Computed values

crystal, symmetry, case, measured, functional, remark, result
hexagonal LuAu₂, P6/mmm, +1.2% axial strain in the [0001] direction, -, DFT (PBEsol), -, computed Eg 0.00 eV
tetragonal PtCu₃, P4/nmm, -1.2% (001) biaxial strain, -, DFT (PBEsol), doubtful, E(ε) − E(0) 1.592 meV/atom
monoclinic C₂As₂F₁₂N₂Te₄, P2₁/c, under an applied pressure of 2 GPa, -, r²SCAN+D3(BJ), -, V/N 16.8 Å3/atom
Sr3Al, P4/mmm, -, -, DFT (PBEsol), -, K0 18 GPa
V4ZrS10, P-3m1, -2% biaxial strain in the (0001) plane, -, rev-vdW-DF2, -, total magnetic moment per atom 0.11 μ_B/atom
monoclinic CaCdNb₄O₁₂, C2/m, -0.5% axial strain in the [010] direction, -, r2SCAN meta-GGA, -, V/N 13.0 Å3/atom
Ge4P5N3, R3, -, -, PET-OMat-S (machine-learned potential), without LO-TO splitting, highest Γ-point phonon frequency 715 cm⁻¹
TaV2WTe8, Imm2, on the lattice of TaNb2WTe8, -, rVV10, -, computed Eg 0.00 eV
trigonal MgHg₂S₃, P3̄m1, lattice fixed to that of MgHg₂Se₃, -, DFT (PBEsol), "doubtful: the average over energy may be far from the value at the Fermi level itself, and can even change the other way", electronic density of states near the Fermi level (within about 0.2 eV) 0.415 states/eV per atom
monoclinic CaNi₅Se₆, C2/m, -, -, DFT (PBEsol), -, electronic density of states near the Fermi level (within about 0.4 eV) 0.509 states/eV per atom
orthorhombic TaNi₂B₄, Immm, under an applied pressure of 1.5 GPa, -, PBEsol+DMFT, -, maximum long-time d-shell magnetic moment in the paramagnetic phase 0.065 μ_B; largest unscreened (instantaneous) d-shell local moment 1.057 μ_B; mass enhancement factor 1.177
trigonal TiIrCuAl₅, P3m1, "+3% biaxial strain parallel to (0001), zero out-of-plane strain", -, DFT (PBEsol), -, electronic density of states near the Fermi level (within about 0.2 eV) 0.543 states/eV per atom; E(ε) − E(0) 24.07 meV/atom; average in-plane stress (σxx + σyy)/2 (tensile > 0) 7.805 GPa
rhombohedral TaSi₆C₃Ge₄, R3m, -, -, r2SCAN meta-GGA, -, electronic density of states near the Fermi level (within about 0.4 eV) 0.192 states/eV per atom
monoclinic C₁₄H₂₄Ge₂, C2/m, -, -, r²SCAN+rVV10, -, V/N 9.7 Å3/atom
Cr7Si, Pm-3, -, -, MACE-MPA-0 (machine-learned potential), -, isotropic shear modulus μ (Hill approximation) 122.5 GPa; aggregate Young's modulus Y (VRH) 314.7 GPa; stiffness matrix element C11 421.4 GPa; stiffness matrix element C12 153.2 GPa; stiffness matrix element C44 115.4 GPa; Hill-averaged Poisson ratio 0.284
trigonal TiSn₃SSe₇, P3m1, +0.75% (0001) biaxial strain, -, LAK, -, computed minimum direct band gap 0.660 eV
Cd2HgZnSe4, Imm2, -, -, OFR2, doubtful: it includes the strain energy of another functional's geometry, E_form -0.56 eV atom⁻¹
CaSiF6, R-3, +1% uniaxial strain along [0001], -, DFT-LDA, -, computed Eg 7.24 eV
trigonal PbMg₂Cl₆, P3̄1m, shear strain of +3.38% between the [11̄00] and [112̄0] directions, -, r2SCAN meta-GGA, -, strong-absorption edge at α = 10 × 10⁴ cm⁻¹ 4.803 eV; optical reflectance for 589 nm light 10.02 %; optical constant n at 589 nm 1.927; optical constant k at λ = 589 nm 0.000; optical constant n at 193 nm 1.707; optical constant k at λ = 193 nm 1.304
CaCu5-type YCo₅, -, +1% axial strain in the [112̄0] direction, "unstrained YCo5 (CaCu5 type, P6/mmm): density 7.58 g/cm³; unstrained YCo5 (CaCu5-type hexagonal, P6/mmm): a = 4.945, c = 3.968 Å (powder, 290 K, neutron diffraction)", DFT (PBEsol), -, cell length c 3.882 Å; ρ 8.077 g/cm^3; average nearest-neighbour interatomic distance 2.454 Å; smallest first-neighbour distance of cobalt 2.378 Å; maximum distance from Co to its first-shell neighbors 2.439 Å; average transverse strain -0.323 %
trigonal Hf₄TiSSe₉, P3m1, -, -, r²SCAN+rVV10, -, V/N 24.3 Å3/atom
tetragonal PdPt₂Al, P4/mmm, -, -, HSE06 hybrid DFT, -, computed Eg 0.00 eV
orthorhombic ScFeC₂, Amm2, -, -, SOGGA11, -, V/N 10.9 Å3/atom
orthorhombic Ti₆RhCu, Cmmm, -, -, vdW-DF3-opt2, -, electronic density of states near the Fermi level (within about 0.4 eV) 1.138 states/eV per atom
tetragonal carbon disulphide (CS₂), P4₂/mnm, under an applied pressure of 1.5 GPa, -, DFT-LDA, -, computed minimum direct band gap 2.268 eV
cubic tetramanganese nitride (Mn₄N), Pm3̄m, +1.5% (110) biaxial strain, "unstrained Mn4N (Pm-3m): saturation moment per atom 0.24 μB (0 K, magnetization)", DFT-LDA, -, total magnetic moment per atom 0.32 μ_B/atom
MnFe15, Pm-3m, -, -, PBEsol+SOC, -, electronic density of states near the Fermi level (within about 0.4 eV) 1.153 states/eV per atom; largest local spin magnetic moment μ_spin 2.294 μ_B; maximum magnitude of the site-projected orbital moment 0.053 μ_B
tetragonal Rb₂SnH₅F, I4mm, -, -, HSE06 hybrid DFT, -, V/N 18.0 Å3/atom
Bi3NbO7, C2221, -, -, MACE-MPA-0 (machine-learned potential), -, E_form -1.87 eV atom⁻¹
rhombohedral ScAsO₃, R3m, -, -, DFT (PBEsol), -, computed minimum direct band gap 4.378 eV
tetragonal ordered Cs₀.₅K₁.₅S, P4̄m2, -, -, r2SCAN meta-GGA, -, hole eff. mass (directional harmonic avg.) 2.294 m_0; isotropic shear modulus μ (Hill approximation) 6.64 GPa; aggregate Young's modulus Y (VRH) 17.80 GPa; stiffness matrix element C11 28.36 GPa; stiffness matrix element C12 15.64 GPa
tetragonal NaAgTlAlS₄, I4̄, -, -, r2SCAN meta-GGA, -, E_form -0.80 eV atom⁻¹